* zircon ScVO₄, Re_V, on 1 of 8 sublattice sites: r²SCAN total spin magnetic moment of the cell 2 μB
* Sc4Pd2CuGa (R-3m), neutral Pd-on-Sc antisite (8-fold site), 32-atom cell: r2SCAN+SOC DOS within ~0.4 eV of EF 0.615 states/eV per atom
* FeCoPt₂ (Cm), V_Co[0], supercell size: 36 atoms: GGA-PBEsol mean outward NN displacement Δr around the defect -0.012 angstrom, maximum host-atom displacement 0.057 angstrom
* Hf₂Ta₂NbC₅ (I4/mmm), (110) surface, 9.0 Å thick film: r²SCAN ⟨dNN⟩ 2.173 angstrom, film thickness (nucleus to nucleus) 6.866 angstrom, min. internuclear distance 2.044 angstrom
* RuPt (R3̄m): BLYP DOS within ~0.4 eV of EF 1.303 states/eV per atom
* V₇PbAl₄C₄ (Cm), near configuration: PET-OMAD-S (machine-learned potential) E(pair) − E(isolated defects) -1.888 eV
* GeTe (R3̄m), two-dimensional crystal, 3-layer-thick film: r2SCAN+SOC (remark: doubtful: the gap is so narrow that the bands may be crossed or inverted) calculated direct gap Eg,dir 0.277 eV
* Mn₃Fe₂Ge₃ (P6₃/mcm): HSE DOS within ~0.4 eV of EF 0.324 states/eV per atom, spin polarisation of the electronic states near the Fermi level -8.36 %, maximum spin magnetic moment on a single atom 3.975 μB
* CdVO₃ (Pnma), v_O[0] (1-fold site), relative to the pure elements, supercell of 40 atoms: r²SCAN ΔEf 4.92 eV
* PtNi6Ge (P-6m2), neutral Ni vacancy (site 1 of 2), 24-atom cell: HISS DOS within ~0.4 eV of EF 0.260 states/eV per atom, spin polarisation of the electronic states near the Fermi level -10.34 %, total spin magnetic moment of the cell 15.24 μB, maximum spin magnetic moment on a single atom 0.980 μB
* chalcopyrite AgAlSe₂ (I4̄2d): r2SCAN0 calculated max. energy gap near EF 3.374 eV, calculated occupied-unoccupied gap 3.374 eV; vs expt.: band gap 2.55 eV
* Ga₂AlBAs₄ (Cm), (010) surface, 7.7 Å thick film: HISS (remark: doubtful: it includes the strain energy of another functional's geometry) surface energy γ 0.72 J m⁻²